Calculated properties

Q: What does r²SCAN give for orthorhombic MnGaAl (Amm2, no. 38)?
A: The maximum atomic magnetic moment μ_max is 2.38 Bohr magnetons, the μ_0M_s is 0.00 T, the magnitude of the spin polarization at the Fermi level is 0.00 % and the energy gain of the FM state over the most stable alternative spin configuration is -34 meV per magnetic atom.

Q: What does r²SCAN+rVV10 give for CrNbTe5 (P21/m)?
A: The maximum atomic magnetic moment μ_max is 3.09 Bohr magnetons, the μ_0M_s is 0.00 T, the magnitude of the spin polarization at the Fermi level is 0.00 % and the energy gain of the FM state over the most stable alternative spin configuration is -4 meV per magnetic atom.

Q: What does r²SCAN give for triclinic AgSc7B24O48 (P1, no. 1) (remark: the magnetic order is undecided)?
A: The maximum atomic magnetic moment μ_max is 0.74 Bohr magnetons, the μ_0M_s is 0.03 T and the energy gain of the FM state over the most stable alternative spin configuration is 0.0 meV per magnetic atom.

Q: What does r²SCAN+U give for monoclinic AlVW2O8 (P2/c, no. 13)?
A: The maximum atomic magnetic moment μ_max is 1.57 Bohr magnetons, the μ_0M_s is 0.00 T and the energy gain of the FM state over the most stable alternative spin configuration is -5 meV per magnetic atom.

Q: What does HSE give for rhombohedral Ca4IrO6 (R-3c, no. 167) (remark: the magnetic order is undecided)?
A: The maximum atomic magnetic moment μ_max is 0.50 Bohr magnetons, the μ_0M_s is 0.08 T and the energy gain of the FM state over the most stable alternative spin configuration is -1 meV per magnetic atom.
When it is measured, the ordered moment is 0.42 μB (for Ir, 4 K, neutron powder diffraction).

Q: What does r²SCAN+U give for orthorhombic CuFeO(PO4) (Pnma, no. 62)?
A: The maximum atomic magnetic moment μ_max is 3.95 Bohr magnetons, the μ_0M_s is 0.00 T and the energy gain of the FM state over the most stable alternative spin configuration is -55 meV per magnetic atom.

Task: estimate the r²SCANh result for orthorhombic Sr2Fe2O5 (Fmmm, no. 69).
Answer: maximum atomic magnetic moment μ_max 3.86 Bohr magnetons, μ_0M_s 0.00 T and energy gain of the FM state over the most stable alternative spin configuration -193 meV per magnetic atom
Experimentally, Sr2Fe2O5 (Pnma) has an ordered moment of 4.5 μB (for Fe, 77 K).

Task: estimate the r²SCAN+rVV10 result for monoclinic NiAl31Bi16Sb16 (C2, no. 5).
Answer: maximum atomic magnetic moment μ_max 1.09 Bohr magnetons, μ_0M_s 0.00 T and energy gain of the FM state over the most stable alternative spin configuration -39 meV per magnetic atom

Task: estimate the rev-vdW-DF2 result for orthorhombic FeV2Se5 (Cmcm, no. 63) (remark: the magnetic order is undecided).
Answer: maximum atomic magnetic moment μ_max 1.45 Bohr magnetons, μ_0M_s 0.05 T, magnitude of the spin polarization at the Fermi level 49 % and energy gain of the FM state over the most stable alternative spin configuration -1 meV per magnetic atom

Task: estimate the r²SCAN+U result for orthorhombic VP2O7 (Fdd2, no. 43).
Answer: maximum atomic magnetic moment μ_max 0.72 Bohr magnetons, μ_0M_s 0.00 T and energy gain of the FM state over the most stable alternative spin configuration -1 meV per magnetic atom

Q: What does r²SCAN+U give for Tl2Ni3F8 (C2/m) (remark: the magnetic order is undecided)?
A: The maximum atomic magnetic moment μ_max is 1.74 Bohr magnetons, the μ_0M_s is 0.34 T and the energy gain of the FM state over the most stable alternative spin configuration is 0.0 meV per magnetic atom.

Q: What does r²SCAN give for orthorhombic Zr2Rh3Pd3 (Pmmm, no. 47)?
A: The maximum atomic magnetic moment μ_max is 0.34 Bohr magnetons, the μ_0M_s is 0.10 T, the magnitude of the spin polarization at the Fermi level is 9 % and the energy gain of the FM state over the most stable alternative spin configuration is 4 meV per magnetic atom.

Q: What does r²SCAN give for orthorhombic V4GaC2 (Cmcm, no. 63) (remark: the magnetic order is undecided)?
A: The maximum atomic magnetic moment μ_max is 0.28 Bohr magnetons, the μ_0M_s is 0.00 T, the magnitude of the spin polarization at the Fermi level is 0.00 % and the energy gain of the FM state over the most stable alternative spin configuration is -2 meV per magnetic atom.

Task: estimate the r²SCAN result for trigonal NpRh3Zn2 (P-3m1, no. 164).
Answer: maximum atomic magnetic moment μ_max 3.04 Bohr magnetons, μ_0M_s 0.40 T, magnitude of the spin polarization at the Fermi level 54 % and energy gain of the FM state over the most stable alternative spin configuration 37 meV per magnetic atom

Q: What does r²SCAN give for orthorhombic Gd2TeO6 (P2_12_12_1, no. 19) (remark: the magnetic order is undecided)?
A: The maximum atomic magnetic moment μ_max is 6.87 Bohr magnetons, the μ_0M_s is 0.00 T and the energy gain of the FM state over the most stable alternative spin configuration is -1 meV per magnetic atom.

Task: estimate the r²SCAN result for tetragonal Mg2MnPd6 (P4_2/mnm, no. 136) (remark: the magnetic order is undecided).
Answer: maximum atomic magnetic moment μ_max 4.05 Bohr magnetons, μ_0M_s 0.39 T, magnitude of the spin polarization at the Fermi level 7 % and energy gain of the FM state over the most stable alternative spin configuration 2 meV per magnetic atom